BaIrSiO6 (P312) / MACE-MPA-0 (machine-learned potential) / Voigt–Reuss–Hill shear modulus: 36.67 GPa / Young's modulus (Voigt–Reuss–Hill average): 98.35 GPa / elastic stiffness constant C11: 184.9 GPa / elastic stiffness constant C12: 100.7 GPa / elastic stiffness constant C13: 60.64 GPa / elastic stiffness constant C33: 138.2 GPa
Sn2GeSi (Cm) / PET-MAD-S 1.6 (machine-learned potential) / Voigt–Reuss–Hill shear modulus: 25.43 GPa / Young's modulus (Voigt–Reuss–Hill average): 66.53 GPa / Hill-averaged Poisson ratio: 0.308 / polycrystalline P-wave velocity: 3.850 km s⁻¹ / shear sound speed (polycrystalline): 2.027 km s⁻¹ / θD from elastic constants: 238.4 K
BaSr2CaO4 (Cmmm) / rigid-ion Morse (force field) / Voigt–Reuss–Hill shear modulus: 42.06 GPa / Young's modulus (Voigt–Reuss–Hill average): 107.1 GPa / frequency of the highest optical mode at Γ in the computed cell: 478.8 1/cm / energy relative to the composition-weighted average of BaSr3O4 and BaCa3O4 in their Cmmm forms: -7.750 meV per atom / Hill-averaged Poisson ratio: 0.274 / polycrystalline P-wave velocity: 5.132 km s⁻¹
Hg3BeSeTe3 (Pmm2) / GGA-PBEsol / Voigt–Reuss–Hill shear modulus: 17.61 GPa / Young's modulus (Voigt–Reuss–Hill average): 47.02 GPa / Hill-averaged Poisson ratio: 0.335 / polycrystalline P-wave velocity: 3.070 km s⁻¹ / shear sound speed (polycrystalline): 1.529 km s⁻¹ / θD from elastic constants: 165.2 K
In3GaAl2Sb6 (P3m1) / PET-MAD-S 1.6+D3(BJ) (machine-learned potential) / Voigt–Reuss–Hill shear modulus: 23.81 GPa / Young's modulus (Voigt–Reuss–Hill average): 61.30 GPa / elastic stiffness constant C11: 82.86 GPa / elastic stiffness constant C12: 34.23 GPa / elastic stiffness constant C13: 24.99 GPa / elastic stiffness constant C33: 98.19 GPa
InAl2As3 (Imm2) / PET-OMAD-S (machine-learned potential) / Voigt–Reuss–Hill shear modulus: 30.71 GPa / Young's modulus (Voigt–Reuss–Hill average): 79.10 GPa / Hill-averaged Poisson ratio: 0.288 / theoretical Vickers hardness (Hv, empirical model): 4.638 GPa / polycrystalline P-wave velocity: 4.815 km s⁻¹ / shear sound speed (polycrystalline): 2.629 km s⁻¹
CaBi2S4 (Cmcm) / PET-OMat-S (machine-learned potential) / Voigt–Reuss–Hill shear modulus: 22.09 GPa / Young's modulus (Voigt–Reuss–Hill average): 58.56 GPa / Hill-averaged Poisson ratio: 0.325 / polycrystalline P-wave velocity: 3.969 km s⁻¹ / shear sound speed (polycrystalline): 2.019 km s⁻¹ / θD from elastic constants: 228.4 K
AlCo3Pt2 (P2/m) / PET-OMat-S (machine-learned potential) / Voigt–Reuss–Hill shear modulus: 83.66 GPa / Young's modulus (Voigt–Reuss–Hill average): 215.5 GPa / Hill-averaged Poisson ratio: 0.288 / polycrystalline P-wave velocity: 4.710 km s⁻¹ / shear sound speed (polycrystalline): 2.570 km s⁻¹ / θD from elastic constants: 363.1 K
K2Na4BiAs (Pmm2) / PET-MAD-S 1.6 (machine-learned potential) / Voigt–Reuss–Hill shear modulus: 8.94 GPa / Young's modulus (Voigt–Reuss–Hill average): 22.13 GPa / Hill-averaged Poisson ratio: 0.238 / polycrystalline P-wave velocity: 2.979 km s⁻¹ / shear sound speed (polycrystalline): 1.747 km s⁻¹ / θD from elastic constants: 181.3 K
GaAl2PBi2 (Imm2) / PET-MAD-S 1.6 (machine-learned potential) / Voigt–Reuss–Hill shear modulus: 29.24 GPa / Young's modulus (Voigt–Reuss–Hill average): 73.66 GPa / Hill-averaged Poisson ratio: 0.260 / polycrystalline P-wave velocity: 3.976 km s⁻¹ / shear sound speed (polycrystalline): 2.265 km s⁻¹ / θD from elastic constants: 247.4 K
HfAg5 (P4/mmm) / MACE-MPA-0 (machine-learned potential) / Voigt–Reuss–Hill shear modulus: 21.71 GPa / Young's modulus (Voigt–Reuss–Hill average): 60.13 GPa / elastic stiffness constant C11: 110.3 GPa / elastic stiffness constant C12: 61.42 GPa / elastic stiffness constant C13: 87.40 GPa / elastic stiffness constant C33: 100.4 GPa
wurtzite CdSe / r²SCAN / Voigt–Reuss–Hill shear modulus: 14.93 GPa / Young's modulus (Voigt–Reuss–Hill average): 40.84 GPa / elastic stiffness constant C11: 72.26 GPa / elastic stiffness constant C12: 44.08 GPa / elastic stiffness constant C13: 37.30 GPa / elastic stiffness constant C33: 82.22 GPa; vs measured: shear modulus 15.29 GPa (polycrystal, 295 K, from pulse-echo speeds of sound), Young's modulus 42 GPa, C11 74 GPa (single crystal, 298 K), C12 46.1 GPa (wurtzite), C13 39.26 GPa (single crystal, 298 K), C33 83.55 GPa (hexagonal, single crystal, 298 K)
InAlSe3 (R3c) / GGA-PBEsol / Voigt–Reuss–Hill shear modulus: 28.49 GPa / Young's modulus (Voigt–Reuss–Hill average): 75.32 GPa / elastic stiffness constant C11: 119.0 GPa / elastic stiffness constant C12: 59.34 GPa / elastic stiffness constant C13: 42.75 GPa
SnBiO2I (I4mm) / rev-vdW-DF2 / Voigt–Reuss–Hill shear modulus: 25.02 GPa / Young's modulus (Voigt–Reuss–Hill average): 62.14 GPa / elastic stiffness constant C11: 97.47 GPa / elastic stiffness constant C12: 56.23 GPa / elastic stiffness constant C13: 23.59 GPa
Cs5AuCl4 (I4/mmm) / PET-OMat-S (machine-learned potential) / Voigt–Reuss–Hill shear modulus: 5.57 GPa / Young's modulus (Voigt–Reuss–Hill average): 14.22 GPa / elastic stiffness constant C11: 17.61 GPa / elastic stiffness constant C12: 10.12 GPa / elastic stiffness constant C13: 3.88 GPa / elastic stiffness constant C33: 24.15 GPa
Ag2TlGaO4 (P-3m1) / HSE / Voigt–Reuss–Hill shear modulus: 28.05 GPa / Young's modulus (Voigt–Reuss–Hill average): 78.30 GPa / elastic stiffness constant C11: 160.5 GPa / elastic stiffness constant C12: 88.80 GPa / elastic stiffness constant C13: 82.98 GPa / elastic stiffness constant C33: 352.2 GPa
CdHgTe2 (I-42d) / PET-OMAD-S (machine-learned potential) / Voigt–Reuss–Hill shear modulus: 11.15 GPa / Young's modulus (Voigt–Reuss–Hill average): 30.54 GPa / elastic stiffness constant C11: 46.84 GPa / elastic stiffness constant C12: 35.16 GPa / elastic stiffness constant C13: 35.27 GPa / elastic stiffness constant C33: 47.18 GPa
SnSi4C5 (I-4) / PET-OMAD-S (machine-learned potential) / Voigt–Reuss–Hill shear modulus: 143.8 GPa / Young's modulus (Voigt–Reuss–Hill average): 346.7 GPa / elastic stiffness constant C11: 357.6 GPa / elastic stiffness constant C12: 98.01 GPa / elastic stiffness constant C13: 130.5 GPa / elastic stiffness constant C33: 331.6 GPa
CaGa3 (Pm-3m) / MACE-MPA-0 (machine-learned potential) / Voigt–Reuss–Hill shear modulus: 26.85 GPa / Young's modulus (Voigt–Reuss–Hill average): 65.89 GPa / elastic stiffness constant C11: 68.79 GPa / elastic stiffness constant C12: 25.91 GPa / elastic stiffness constant C44: 31.21 GPa / Hill-averaged Poisson ratio: 0.227
FePb2 (P42/mnm) / MACE-MPA-0 (machine-learned potential) (remark: not the ground state) / Voigt–Reuss–Hill shear modulus: 28.14 GPa / Young's modulus (Voigt–Reuss–Hill average): 72.22 GPa / Hill-averaged Poisson ratio: 0.283 / polycrystalline P-wave velocity: 3.014 km s⁻¹ / shear sound speed (polycrystalline): 1.658 km s⁻¹ / θD from elastic constants: 187.1 K
Y2PtPdP2 (P-6m2) / PET-OMat-S (machine-learned potential) / Voigt–Reuss–Hill shear modulus: 46.01 GPa / Young's modulus (Voigt–Reuss–Hill average): 122.3 GPa / elastic stiffness constant C11: 213.1 GPa / elastic stiffness constant C12: 123.0 GPa / elastic stiffness constant C13: 77.08 GPa / elastic stiffness constant C33: 138.3 GPa
Hg2GeSiSb4 (I-4) / MACE-MPA-0 (machine-learned potential) / Voigt–Reuss–Hill shear modulus: 11.94 GPa / Young's modulus (Voigt–Reuss–Hill average): 32.46 GPa / elastic stiffness constant C11: 55.27 GPa / elastic stiffness constant C12: 37.05 GPa / elastic stiffness constant C13: 32.75 GPa / elastic stiffness constant C33: 39.61 GPa
Pd3InSnBi (R3) / MACE-MPA-0 (machine-learned potential) / Voigt–Reuss–Hill shear modulus: 8.53 GPa / Young's modulus (Voigt–Reuss–Hill average): 24.58 GPa / elastic stiffness constant C11: 72.50 GPa / elastic stiffness constant C12: 65.23 GPa / elastic stiffness constant C13: 82.30 GPa / elastic stiffness constant C33: 111.0 GPa
CdZn7S6Se2 (P3m1) / PET-OMAD-S (machine-learned potential) / Voigt–Reuss–Hill shear modulus: 29.57 GPa / Young's modulus (Voigt–Reuss–Hill average): 77.78 GPa / elastic stiffness constant C11: 110.9 GPa / elastic stiffness constant C12: 53.33 GPa / elastic stiffness constant C13: 42.47 GPa / elastic stiffness constant C33: 132.4 GPa
LaTe2 (Pmmn) / GGA-PBEsol / Voigt–Reuss–Hill shear modulus: 30.50 GPa / Young's modulus (Voigt–Reuss–Hill average): 78.14 GPa / frequency of the highest optical mode at Γ in the computed cell: 154.4 1/cm / Hill-averaged Poisson ratio: 0.281 / polycrystalline P-wave velocity: 3.752 km s⁻¹ / shear sound speed (polycrystalline): 2.071 km s⁻¹
CdHg2Zn2O5 (R3m) / SevenNet-0 (machine-learned potential) / Voigt–Reuss–Hill shear modulus: 19.26 GPa / Young's modulus (Voigt–Reuss–Hill average): 54.27 GPa / elastic stiffness constant C11: 122.6 GPa / elastic stiffness constant C12: 77.22 GPa / elastic stiffness constant C13: 82.58 GPa / elastic stiffness constant C33: 184.7 GPa
HgCd2S2Se (Imm2) / GGA-PBEsol / Voigt–Reuss–Hill shear modulus: 16.09 GPa / Young's modulus (Voigt–Reuss–Hill average): 44.18 GPa / Hill-averaged Poisson ratio: 0.373 / polycrystalline P-wave velocity: 3.631 km s⁻¹ / shear sound speed (polycrystalline): 1.635 km s⁻¹
B5P2As2Sb (R3m) / GGA-PBEsol / Voigt–Reuss–Hill shear modulus: 125.0 GPa / Young's modulus (Voigt–Reuss–Hill average): 289.2 GPa / elastic stiffness constant C11: 317.4 GPa / elastic stiffness constant C12: 56.50 GPa / elastic stiffness constant C13: 42.31 GPa
Ga2Al3As5 (R3m) / GFN1-xTB (tight binding) / Voigt–Reuss–Hill shear modulus: 29.01 GPa / Young's modulus (Voigt–Reuss–Hill average): 75.36 GPa / elastic stiffness constant C11: 107.8 GPa / elastic stiffness constant C12: 43.55 GPa / elastic stiffness constant C13: 36.78 GPa / elastic stiffness constant C33: 112.5 GPa
Ge3Ga3Sb3SeS2 (P31m) / SevenNet-0+D3(BJ) (machine-learned potential) / Voigt–Reuss–Hill shear modulus: 15.40 GPa / Young's modulus (Voigt–Reuss–Hill average): 41.71 GPa / frequency of the highest optical mode at Γ in the computed cell: 282.6 1/cm / energy relative to the composition-weighted average of GeGaSbSe and GeGaSbS in their P3m1 forms: -0.591 meV per atom / Hill-averaged Poisson ratio: 0.354
RuPtZnAl (F-43m) / MACE-MPA-0 (machine-learned potential) / Voigt–Reuss–Hill shear modulus: 88.25 GPa / Young's modulus (Voigt–Reuss–Hill average): 231.3 GPa / elastic stiffness constant C11: 290.4 GPa / elastic stiffness constant C12: 160.2 GPa / elastic stiffness constant C44: 108.2 GPa / Hill-averaged Poisson ratio: 0.311
Ba2Ag2S2Se (C2/m) / SevenNet-l3i5 (machine-learned potential) / Voigt–Reuss–Hill shear modulus: 16.71 GPa / Young's modulus (Voigt–Reuss–Hill average): 44.22 GPa / Hill-averaged Poisson ratio: 0.323 / polycrystalline P-wave velocity: 3.512 km s⁻¹ / shear sound speed (polycrystalline): 1.797 km s⁻¹ / θD from elastic constants: 195.0 K